With PET-OMAD-S (machine-learned potential), we obtain for Ti3Au (space group P4/mmm, #123) (biaxially strained by +2% in the (001) plane) an energy relative to the unstrained cell of 1.356 meV/atom and a mean in-plane stress, positive in tension of 0.763 GPa.
With DFT (LDA), we obtain for PtMnSe4 (space group P2/m, #10) (remark: not the ground state; doubtful: it relaxed to a cell whose proportions differ from the given one's by over 8%) a largest spin moment on one atom of 2.340 μB.
Calculations on B19 TiAu (-3% (100) biaxial strain, out-of-plane dimension fixed) with TPSS yield a net magnetic moment of 0.43 μB/atom.
In experiments on unstrained Pd (Fm-3m), the volume is 14.71 Å³/atom (diffraction). Calculations on dhcp Pd (uniaxially strained by +0.8% along [11-20]) with MEAM (force field) yield a volume of 14.7 Å³/atom.
With r2SCAN+D3(BJ), we obtain for TeSe2 (space group R-3m, #166) (biaxially strained by +1% in the (0001) plane) a strain normal to the (0001) plane of -0.904 %.
Calculations on RbPbSbCl6 (space group P312, #149) (P = 1 GPa) with r2SCANh yield a calculated smallest direct gap of 3.814 eV.
With hybrid DFT (HSE06), we obtain for Ba2SrPbPt2O6 (space group Cm, #8) a shortest distance from O to its first shell of neighbours of 2.016 Å and a longest distance from O to its first shell of neighbours of 2.064 Å.
With DFT (PBEsol), we obtain for WMoRh6 (space group P-6m2) a density of states within about 0.2 eV of the Fermi level of 0.775 states/eV per atom, a shear modulus (Hill average) of 157.1 GPa, a Young's modulus (Hill average) of 403.9 GPa, an elastic constant C11 of 528.5 GPa, an elastic constant C12 of 192.1 GPa and an elastic constant C13 of 201.6 GPa.
With PET-MAD-S 1.6 (machine-learned potential), we obtain for ZnAl2HfN4 (space group I-42m) a formation energy of -1.34 eV/atom.
With DFT (PBEsol), we obtain for HgMn3SeTe3 (space group P3m1, #156) (remark: not the ground state) a net magnetic moment of 1.85 μB/atom.
With rVV10, we obtain for Ti2SSeTe2 (space group P3m1, #156) a density of states within about 0.2 eV of the Fermi level of 0.435 states/eV per atom, a shear modulus (Hill average) of 17.68 GPa, a Young's modulus (Hill average) of 45.07 GPa, an elastic constant C11 of 89.19 GPa, an elastic constant C12 of 25.37 GPa and an elastic constant C13 of 14.62 GPa.
With HISS, we obtain for SrSnS3 (space group Pnma, #62) (cell parameters taken from CaSnS3) a calculated smallest direct gap of 1.998 eV.
Calculations on ZrGe2O6 (space group P-31m) with DFT (PBEsol) yield an elastic constant C33 of 307.8 GPa, an elastic constant C44 of 143.6 GPa, a Poisson's ratio (Hill average) of 0.277, a longitudinal speed of sound in a polycrystal of 8.073 km/s, a transverse speed of sound in a polycrystal of 4.486 km/s and an elastic Debye temperature of 679.9 K.
Calculations on NaScS2 (space group R3m, #160) with DFT (PBEsol) yield a hole mass (harmonic mean over directions) of 0.488 m_e, a shear modulus (Hill average) of 29.29 GPa, a Young's modulus (Hill average) of 74.70 GPa, an elastic constant C11 of 116.1 GPa and an elastic constant C12 of 34.44 GPa.
With hybrid DFT (HSE06), we obtain for Sr2IrRuFe2Ge4 (space group C222, #21) a volume of 18.8 Å³/atom.
Calculations on ScTiN (space group P-6m2, #187) (cell parameters taken from ScZrN) with PET-OMat-S (machine-learned potential) yield a lowest optical phonon at the zone centre (negative if imaginary) of 43.65 cm⁻¹.
With DFT (PBEsol), we obtain for B2 CoGa (uniaxially strained by -1% along [001]) a calculated band gap of 0.00 eV.
Calculations on RbAg3Se2 (space group P-3m1, #164) with DFT (PBEsol) yield a lowest optical phonon at the zone centre (negative if imaginary) of 46.49 cm⁻¹, a mean electronic relative permittivity of 5.629, a mean lattice thermal conductivity at 300 K of 0.611 W/(m K), a lattice thermal conductivity across the c axis at 300 K of 0.788 W/(m K), a lattice thermal conductivity along the c axis at 300 K of 0.256 W/(m K) and a mean lattice thermal conductivity at 300 K with a single isotope of each element of 0.612 W/(m K).
Calculations on InGa3Al2P6 (space group C222, #21) with r2SCAN+rVV10 (remark: doubtful: it includes the strain energy of another functional's geometry) yield a formation energy of -0.54 eV/atom.
With DFT (PBEsol), we obtain for MgCd2Zn2Se5 (space group R3m, #160) an elastic constant C13 of 37.10 GPa, an elastic constant C33 of 98.12 GPa, an elastic constant C44 of 14.90 GPa, a Poisson's ratio (Hill average) of 0.348, a longitudinal speed of sound in a polycrystal of 3.946 km/s and a transverse speed of sound in a polycrystal of 1.903 km/s.
Calculations on CsMgAuSe2 (space group Cmme, #67) with r2SCAN+SOC (remark: doubtful) yield a hole mass (harmonic mean over directions) of 0.598 m_e.
Calculations on Ba3SrTa2O9 (space group P-3m1) with r2SCAN+D3(BJ)-ATM yield a mean electronic relative permittivity of 4.115, a long-wavelength refractive index (mean over directions) of 2.029 and a birefringence (extraordinary less ordinary index) of -0.051.
Calculations on HfPd (space group Pmma, #51) with r2SCAN+SOC yield a density of states within about 0.2 eV of the Fermi level of 0.733 states/eV per atom and a mean Fermi velocity of 4.112 10⁵ m/s.
With hybrid DFT (HSE06), we obtain for Mg2Zn2SnPbO8 (space group C2/m, #12) (cell parameters taken from Mg2Zn2SnGeO8) a calculated smallest direct gap of 3.296 eV.